1. SnSi4Ge5 (space group I-4m2): GFN1-xTB (tight binding) G_Hill 33.36 GPa, polycrystalline Young's modulus (Hill) 86.98 GPa, elastic modulus C11 124.7 GPa, elastic modulus C12 40.37 GPa, elastic modulus C13 57.26 GPa
2. Cs2SnF6 (space group Fm-3m): LDA (remark: doubtful) directionally averaged hole effective mass (harmonic mean) 4.959 m_e
3. intermetallic Fe₅Ni (space group Cmmm), P = 7.5 GPa: PBE density of states within about 0.2 eV of the Fermi energy 1.094 states/eV per atom, near-EF spin polarization -26.18 %, largest single-site spin moment (m_max) 2.522 Bohr magnetons
4. Heusler TiRu₂Al: PBE density of states within about 0.2 eV of the Fermi energy 0.906 states/eV per atom, ⟨vF⟩ 3.296 10⁵ m/s
5. K₄ZnAsP (space group R3m), ε_[112̄0] = +1.5%, uniaxial: PBEsol effective mass of electrons 0.25 m_e
6. TaVO₄ (tantalum vanadium oxide) (space group Cmmm), AFM stacking of FM (001) layers: PBE calculated energy gap 0.00 eV
7. intermetallic Mn₂FeNi (space group P4/mmm), -2.25% strain along the [110] axis, no transverse cell relaxation: MEAM (force field) E_strain 5.161 meV atom⁻¹, uniaxial stress (+ tensile, − compressive) -6.351 GPa
8. Hf₄SSe₇ (space group Cm), under biaxial strain of +2.4% in the (100) plane: PBE+D3(BJ) atomic volume 24.8 Å^3/atom
9. Ta2O5 (space group Pmmn), at 12 GPa: PBE atomic volume 13.5 Å^3/atom [lab value: Ta2O5 (Pmmm) at ambient pressure: volume = 12.73 Å³/atom (diffraction)]
10. rhombohedral chromium(III) selenide (space group R3̄), under biaxial strain of -1.2% in the (0001) plane: SevenNet-l3i5 (machine-learned potential) atomic volume 20.3 Å^3/atom [lab value: unstrained Cr2Se3 (R-3): volume = 19.49 Å³/atom (diffraction)]
11. MoGeSi (space group I4mm), under biaxial strain of +0.75% in the (001) plane: PBEsol atomic volume 14.2 Å^3/atom
12. NaTl-type LiIn: PBEsol E_f -0.31 eV/atom
13. PbSrZrSnO₆ (space group P4/mmm), P = 5 GPa: SevenNet-0 (machine-learned potential) atomic volume 14.0 Å^3/atom
14. Ga₂Al₂PAs₃ (space group P4̄m2), under biaxial strain of -1% in the (001) plane: r2SCAN+D3(BJ)-ATM effective mass of electrons 0.33 m_e
15. Ir₂B₃C (space group Pmn2₁): PET-OMat-S (machine-learned potential) atomic volume 10.5 Å^3/atom
16. rhombohedral double perovskite Ba₂BiTaO₆: PBEsol atomic volume 15.6 Å^3/atom
17. rock-salt HfN (space group Fm-3m), at 2 GPa: PBEsol+SOC density of states within about 0.2 eV of the Fermi energy 0.295 states/eV per atom, ⟨vF⟩ 10.94 10⁵ m/s
18. Fe2Co4PbSi (space group R-3m), +1% biaxial strain in the (0001) plane: PBE net spin moment 1.21 Bohr magnetons per atom
19. Cd₂SeTe (space group P3m1): PBE E_f -0.49 eV/atom
20. HfZrCl₈ (hafnium zirconium chloride) (space group P1̄): PET-MAD-S 1.6+D3(BJ) (machine-learned potential) atomic volume 27.3 Å^3/atom
21. intermetallic Fe₃PdPtNi (space group P3m1): MACE-MPA-0 (machine-learned potential) E_f -0.03 eV/atom
22. BiInSe2Te (space group R3m): PBE+D3(BJ) elastic modulus C13 24.53 GPa, elastic modulus C33 40.18 GPa, elastic modulus C44 10.55 GPa, Hill-averaged Poisson ratio 0.327
23. Si3C (space group P-4m2): MACE-MPA-0 (machine-learned potential) (remark: doubtful: it relaxed to a cell whose proportions differ from the given one's by over 8%) atomic volume 14.4 Å^3/atom
24. YSc₄AlN₆ (yttrium scandium aluminum nitride) (space group C2): PBE (remark: doubtful) effective mass of electrons 0.26 m_e
25. TiO₂ (titanium dioxide) (space group P4₂/nmc): CHGNet 0.3.0 (machine-learned potential) atomic volume 10.4 Å^3/atom [lab value: TiO2 (P42/mnm): volume = 10.41 Å³/atom (diffraction)]
26. Hf₃Ti₅N₈ (hafnium titanium nitride) (space group Pmmm), ε_[100] = -0.8%, uniaxial: PET-OMAD-S (machine-learned potential) atomic volume 10.1 Å^3/atom
27. MgCd₂SeTe₂ (space group Cm): PBE atomic volume 33.6 Å^3/atom
28. AgInIr₄O₈ (silver indium iridium oxide) (space group F4̄3m): PBE density of states within about 0.4 eV of the Fermi energy 0.379 states/eV per atom
29. PbSnF₂I₂ (space group P4mm): PET-MAD-S 1.6 (machine-learned potential) min. optical phonon freq. at Γ (imag. as negative) -87.97 cm-1
30. YAlO3 (space group Pnma): PBE min. optical phonon freq. at Γ (imag. as negative) 123.2 cm-1, direction-averaged optical dielectric constant 4.113, static refractive index n(0) averaged over directions 2.028 [lab value: electronic permittivity = 3.625 (orthorhombic distorted perovskite (Pbnm), single crystal, along b, 300 K, spectroscopic ellipsometry), refractive index = 1.938 (orthorhombic, single crystal, at 589 nm, birefringent)]
31. LuNiCd3 (space group Pm-3m): PBE atomic volume 20.2 Å^3/atom
32. MgZn₃O₄ (magnesium zinc oxide) (space group P3m1): PBEsol directionally averaged hole effective mass (harmonic mean) 0.620 m_e